DFT results

formula, symmetry, case, observed, theory, remark, result
Hg4Se3Te, "R3m, rhombohedral", -, -, DFT (PBEsol), -, cell volume per atom 30.4 Å³ per atom
Ca4Ga6O12S, I-43m, -, -, DFT-LDA, -, m_e* 0.41 m_e
CB4Cl6O, "R3m, rhombohedral", "+1.5% shear, axes [11-20] and [0001]", -, r2SCAN+D3(BJ), doubtful: the result may have an error that comes from the set-up or the analysis, harmonic average of the effective mass of holes over crystal directions 6.173 m_e
Ta-Nb-Co-Al compound TaNb2Co8Al, "R3m, rhombohedral", FM, -, r2SCAN meta-GGA, -, average DOS within approximately ±0.4 eV of the Fermi level 0.994 states/eV per atom; spin polarization near the Fermi level -13.12 %; largest atomic spin magnetic moment 1.366 μB
vanadium(IV) selenide, "R3m, rhombohedral", at 0.5 GPa, -, TM, -, net spin moment 0.31 μB/atom
Hf3GeO, Cmcm, +1.2% uniaxial strain along [100], -, r2SCAN meta-GGA, -, lattice constant a 3.509 Å; unit-cell parameter b 10.91 Å; unit cell dimension c 8.391 Å; density ρ 12.90 g/cm3; average nearest-neighbor distance ⟨d_NN⟩ 2.359 Å; shortest center-to-vertex distance in the Ge coordination polyhedron 2.700 Å
Sn5Ge3O8, P4mm, P4mm order with 17% unlike pairs, -, DFT-LDA, doubtful: the gap is so narrow that the bands may be crossed or inverted, calculated bandgap energy 0.07 eV
indium(III) nitride, -, (0001) plane strained biaxially by +0.75%, -, DFT-LDA, -, wavenumber of the lowest-lying optical phonon at the Brillouin zone centre (negative if imaginary) 86.52 cm^-1
Ta6WSi, Pm-3, -, -, DFT-LDA, -, calculated bandgap energy 0.00 eV
BiLa2SbO4Te2, "Amm2, orthorhombic", -, -, DFT (PBEsol), -, cell volume per atom 20.1 Å³ per atom
HgZn4SeTe4, "P1, triclinic", "+2.4% biaxial strain parallel to (001), zero out-of-plane strain", -, HSE06 hybrid DFT, -, calculated smallest direct gap 1.329 eV; E_strain 10.18 meV/atom; half-trace of the in-plane stress tensor (compression negative) 2.391 GPa
Mo-Rh-Al compound MoRh3Al2, "P4/mmm, tetragonal", uniaxial strain ∥ [001]: +1.5%, -, r2SCAN meta-GGA, -, lattice constant a 2.854 Å; unit cell dimension c 10.09 Å; density ρ 9.266 g/cm3; average nearest-neighbor distance ⟨d_NN⟩ 2.595 Å; shortest center-to-vertex distance in the Mo coordination polyhedron 2.763 Å; longest Mo–neighbour distance in the first coordination sphere 2.854 Å
Fe-Co-Ga compound Fe3Co4Ga, "P4/mmm, tetragonal", -, -, PET-OMat-S (machine-learned potential), -, G_Hill 84.09 GPa; Hill Young's modulus E_H 218.7 GPa; C11 243.1 GPa; C12 148.7 GPa; C13 154.3 GPa; C33 243.0 GPa
K2PdSe2 (potassium palladium selenide), "Cmc2_1, orthorhombic", -, -, DFT (PBEsol), doubtful, reflectance (589 nm) 40.44 %; extinction coefficient κ (λ = 589 nm) 1.856
ZrAl3-type Pd3Mn, -, (001) plane strained biaxially by -4.5%, "unstrained Pd3Mn (I4/mmm): ordered moment = 4 μB (powder, for Mn, neutron diffraction)", r2SCAN meta-GGA, -, average DOS within approximately ±0.2 eV of the Fermi level 0.600 states/eV per atom; spin polarization near the Fermi level -21.65 %; largest atomic spin magnetic moment 4.160 μB; E_strain 34.90 meV/atom; half-trace of the in-plane stress tensor (compression negative) -9.990 GPa
Al7PSb6, "I-4m2, tetragonal", uniaxial strain ∥ [100]: +1.5%, -, PET-MAD-S 1.6+D3(BJ) (machine-learned potential), -, cell volume per atom 27.9 Å³ per atom
Mg4Zn3O7 (magnesium zinc oxide), "R3m, rhombohedral", (11-20) plane strained biaxially by -4.5%, -, CHGNet 0.3.0 (machine-learned potential), -, cell volume per atom 9.4 Å³ per atom
GeI3, "R-3, rhombohedral", -, -, HSE06+D3, -, m_e* 1.47 m_e
hafnium titanate, "P-4m2, tetragonal", fixed HfSnO4 cell, -, PBE0, -, calculated smallest direct gap 4.536 eV
FeCo3Pt, P21/m, +1.5% biaxial strain in the (001) plane, -, HSE06 hybrid DFT, "doubtful: the cells may be in different spin or electronic states, so their differences needn't come from the stated change", average DOS within approximately ±0.2 eV of the Fermi level 0.332 states/eV per atom; spin polarization near the Fermi level -46.82 %; largest atomic spin magnetic moment 3.402 μB
Co-Pt compound CoPt7, "I4/mmm, tetragonal", (001) plane strained biaxially by +0.8%, -, DFT (PBEsol), -, lattice constant a 3.903 Å; unit cell dimension c 15.37 Å; density ρ 20.20 g/cm3; average nearest-neighbor distance ⟨d_NN⟩ 2.706 Å; shortest center-to-vertex distance in the Co coordination polyhedron 2.688 Å; longest Co–neighbour distance in the first coordination sphere 2.760 Å
Zr-Co-Zn-Hg compound Zr3Co3Zn2Hg, "Ama2, orthorhombic", "Pm chemical order, 67% hetero-pairs", -, MACE-MPA-0 (machine-learned potential), -, B_0 129 GPa
PbGe2Si5, "Pmm2, orthorhombic", uniaxial strain ∥ [001]: +1.2%, -, HSE06 hybrid DFT, -, calculated smallest direct gap 0.771 eV
neptunium, "P4/nmm, tetragonal", (001) plane strained biaxially by +3%, -, revTPSS, -, average DOS within approximately ±0.2 eV of the Fermi level 2.637 states/eV per atom; Fermi-surface average of v_F 1.776 10⁵ m/s
Rb2ScSbSe4, P2/m, -, -, HSE06 hybrid DFT, -, m_e* 0.33 m_e
Cr2Ir2Co2GaSi, P-4m2, -, -, r2SCAN meta-GGA, -, longitudinal sound speed in the polycrystalline material 5.513 km/s; shear sound speed (polycrystalline) 2.777 km/s; θ_D from the mean sound velocity 398.5 K
TiRuO3 (titanium ruthenium oxide), "R3c, rhombohedral", -, -, HSE06 hybrid DFT, -, calculated smallest direct gap 1.398 eV
Ni5GaSe2, I4/mmm, -2% biaxial strain in the (001) plane, -, HSE06 hybrid DFT, -, average DOS within approximately ±0.2 eV of the Fermi level 0.257 states/eV per atom
GaGeP, "P3m1, trigonal", -, -, PET-OMat-S (machine-learned potential), -, cell volume per atom 21.9 Å³ per atom
CaAg2Ge2 (calcium silver germanide), "I4/mmm, tetragonal", (001) plane strained biaxially by +3%, -, DFT (PBEsol), -, average DOS within approximately ±0.2 eV of the Fermi level 0.301 states/eV per atom; E_strain 8.993 meV/atom; half-trace of the in-plane stress tensor (compression negative) 2.367 GPa
δ-SnAu, "P6_3/mmc, hexagonal", uniaxial strain ∥ [0001]: -1.5%, -, PBEsol+D3(BJ)+SOC, -, average DOS within approximately ±0.2 eV of the Fermi level 0.341 states/eV per atom; Fermi-surface average of v_F 10.80 10⁵ m/s
cadmium germanium diphosphide, "Cm, monoclinic", -, CdGeP2 (I-42d): formation enthalpy = -97.2 kJ/mol, PET-OMAD-S (machine-learned potential), -, formation energy 0.04 eV/atom